DFT results

Mg2TaN3 (Cmc21) by OFR2 => mean atomic volume 13.1 Å^3/atom
tetragonal Li2 O1 (P4<sub>2</sub>/mnm, No. 136) by HISS => mean atomic volume 9.2 Å^3/atom; vs experiment: Li2 O1 (Fm-3m): volume 8.19 Å³/atom (diffraction)
tetragonal Pd1 Pt5 Sn2 (I4/mmm, No. 139) by optB88-vdW => mean atomic volume 16.7 Å^3/atom
tetragonal Al3 Ir1 Rh2 (P4/mmm, No. 123) by LAK => mean atomic volume 13.6 Å^3/atom
BaZn2P2 (Fmmm) by PBEsol => mean atomic volume 19.7 Å^3/atom; vs experiment: BaZn2P2 (I4/mmm): volume 21.37 Å³/atom (diffraction)
orthorhombic Ca1 O2 (Cmcm, No. 63), -3% biaxial strain in the (001) plane by AM05 => mean atomic volume 13.5 Å^3/atom
rhombohedral Al2 O6 Sn1 Sr1 (R-3, No. 148) by LDA => mean atomic volume 12.9 Å^3/atom
trigonal Al1 As4 In3 (P3m1, No. 156) by r2SCAN => mean atomic volume 27.0 Å^3/atom
hexagonal Ag2 Ni3 Y1 (P6/mmm, No. 191) by r2SCAN => mean atomic volume 15.8 Å^3/atom
Cd3ZnS2Te2 (R3m) by Stillinger-Weber (force field) => mean atomic volume 27.8 Å^3/atom
MgCd4S2Se3 (R3m), -4.5% uniaxial strain along [0001] by PET-MAD-S 1.6+D3(BJ) (machine-learned potential) => mean atomic volume 26.0 Å^3/atom
orthorhombic In1 O4 Ta1 (Cmmm, No. 65) by r2SCAN => mean atomic volume 12.4 Å^3/atom; vs experiment: In1 O4 Ta1 (P2/c): volume 11.98 Å³/atom (diffraction)
LaNiSn (P63/mmc) by LDA => mean atomic volume 22.3 Å^3/atom
Ga3AlP2As2 (R3m), +3% biaxial strain in the (11-20) plane by PBEsol => mean atomic volume 22.4 Å^3/atom
monoclinic Ag1 B1 S2 (C2/c, No. 15) by r2SCAN+rVV10 (remark: doubtful: it relaxed to a cell whose proportions differ from the given one's by over 8%) => mean atomic volume 18.4 Å^3/atom
Cu3AsTe2Se2 (C2) by PBEsol => mean atomic volume 23.3 Å^3/atom
cubic Bi1 La1 Ni1 (F-43m, No. 216) by PET-OMat-S (machine-learned potential) => mean atomic volume 25.5 Å^3/atom
YGaCO (R-3m), -1.5% uniaxial strain along [1-100] by CHGNet 0.3.0 (machine-learned potential) => mean atomic volume 14.0 Å^3/atom
Mg2Si (Fm-3m), -1% biaxial strain in the (001) plane by r2SCAN => mean atomic volume 20.8 Å^3/atom; vs experiment: unstrained Mg2Si (Fm-3m): volume 21.22 Å³/atom (diffraction)
AlPS2Te2 (P1) by PET-OMAD-S (machine-learned potential) => mean atomic volume 27.4 Å^3/atom
triclinic Br3 Cd1 Cl3 Rb1 Y1 (P1, No. 1) by r2SCAN0 => mean atomic volume 35.0 Å^3/atom
enargite-type Cu<sub>3</sub>PS<sub>4</sub>, -0.8% biaxial strain in the (001) plane by PET-MAD-S 1.6 (machine-learned potential) => mean atomic volume 17.0 Å^3/atom; vs experiment: unstrained Cu3PS4 (Pmn21): volume 17.52 Å³/atom (diffraction)
orthorhombic V1 W1 (Cmme, No. 67) by r2SCAN => mean atomic volume 14.7 Å^3/atom
TiNb3C2P2 (P3m1) by r2SCAN+SOC => mean atomic volume 13.4 Å^3/atom